How well do first-principles methods describe K2Pd(SCN)4 (P21/c)?

Volume: calculated: r²SCAN 20.37 Å³/atom | expt.: 19.96 Å³/atom (200 K, diffraction); 20.24 Å³/atom (diffraction)
Density: calculated: r²SCAN 2.27 g/cm³ | expt.: 2.37 g/cm³ (single crystal, flotation)